Task: estimate the DFT-r2SCAN result for antimony(III) oxyfluoride (Aem2).
Answer: volume per atom 18.0 Å3/atom
Measurements on SbOF (Pnma) find a volume of 16.62 Å³/atom (diffraction).

Task: estimate the DFT-r2SCAN result for KCoAu3(CN)6 (C2).
Answer: volume per atom 17.9 Å3/atom
Measurements on KCoAu3(CN)6 (P312) find a volume of 18.54 Å³/atom (diffraction).

Q: What does DFT-r2SCAN give for Gd2RhTl8 (P4/mmm)?
A: The volume per atom is 25.6 Å3/atom.

Q: What does r²SCAN+U give for vacancy-ordered double perovskite cesium hexachloromolybdate(IV)?
A: The volume per atom is 31.2 Å3/atom.
When it is measured, the volume is 29.58 Å³/atom (293 K, diffraction).

Q: What does DFT-r2SCAN give for HfIr$_2$Cu (Fm$\bar{3}$m)?
A: The volume per atom is 15.2 Å3/atom.

Q: What does DFT-r2SCAN give for EuB$_2$O$_3$F$_2$ (P31m)?
A: The volume per atom is 9.9 Å3/atom.

Q: What does DFT-PBE give for Mn2OS (P-4m2)?
A: The volume per atom is 15.6 Å3/atom.

Q: What does DFT-r2SCAN give for Cu$_4$Ga (I4/m)?
A: The volume per atom is 12.0 Å3/atom.

Q: What does r²SCAN+rVV10 give for VS2Br2 (P-1)?
A: The volume per atom is 23.3 Å3/atom.

Q: What does HSEsol give for Li$_2$ZnSiSe$_4$ (Pmn2$_1$)?
A: The volume per atom is 22.1 Å3/atom.

Q: What does DFT-r2SCAN give for Cu$_4$Mn$_5$F$_{18}$ (C2)?
A: The volume per atom is 12.1 Å3/atom.

Q: What does DFT-r2SCAN give for MnIr3Si2 (P21/m)?
A: The volume per atom is 13.8 Å3/atom.

Q: What does DFT-PBE give for Na2BeGeO4 (I-4)?
A: The volume per atom is 11.6 Å3/atom.

Q: What does r²SCAN+D4 give for I2O5 (P21)?
A: The volume per atom is 16.4 Å3/atom.

Task: estimate the r²SCAN+rVV10 result for NaCrBr$_3$ (R3c).
Answer: volume per atom 25.8 Å3/atom

Q: What does DFT-r2SCAN give for UAlSi (P$\bar{6}$m2)?
A: The volume per atom is 20.4 Å3/atom.